C8H6S2 in P21/c, no. 14 was studied in DD-r2SCANH, where its theoretical band gap equals 4.75 eV. Br1 I2 Na3 in Cm, no. 8 (Cm ordering, 50% unlike pairs) was studied in HSE06 (remark: doubtful: it includes the strain energy of another functional's geometry), where its energy relative to the Imm2 order equals 1.942 meV/atom. When unstrained NbCo2 (MgCu2 type, Fd-3m) is measured, the band gap is 0 eV (a metal, no gap). NbCo2 in P63/mmc (-1.6% biaxial strain in the (0001) plane) was studied in HSE06, where its theoretical band gap equals 0.00 eV. Within SevenNet-l3i5 (machine-learned potential), Fe10 Si1 Sn1 in C2/m, no. 12 is found to have a bulk modulus of 128 GPa. As4 Fe2 Mo1 Ti1 in Pm, no. 6 was studied in HSE06, where its volume equals 16.1 Å³ per atom. Ca1 Mg1 O10 Ti4 in Amm2, no. 38 was studied in r²SCAN (remark: doubtful), where its mean electron mass equals 1.35 electron masses. Within PBEsol+DMFT, Te4 V5 in I4/m, no. 87 is found to have a largest lasting moment of a d shell in the paramagnet of 2.213 μB and a largest instantaneous moment of a d shell of 2.740 μB. Within PET-MAD-S 1.6 (machine-learned potential), Ge1 Ni8 Si1 Y2 in Immm, no. 71 (+2% (001) biaxial strain) is found to have an energy relative to the unstrained cell of 9.017 meV/atom and a mean in-plane stress, positive in tension of 5.272 GPa. H6 Ni1 Pb1 in R-3m, no. 166 (-2.4% (10-10) biaxial strain) was studied in HSE06, where its theoretical band gap equals 2.93 eV. When unstrained Rh (Fm-3m) is measured, the volume is 13.75 Å³/atom (diffraction). Within r2SCAN-L, Rh in Fm-3m, no. 225 (uniaxial [110] strain of +1%) is found to have a volume of 14.1 Å³ per atom. Mo4 Ru1 Ti5 in P4/mmm, no. 123 was studied in HISS, where its theoretical band gap equals 0.00 eV. Al1 In2 O6 Ru1 in R-3, no. 148 (with the lattice vectors of Bi2RuAlO6) was studied in r²SCAN, where its mean distance to the nearest neighbour equals 2.027 Å and its mean distance from the In site to its 6 nearest neighbours equals 2.292 Å.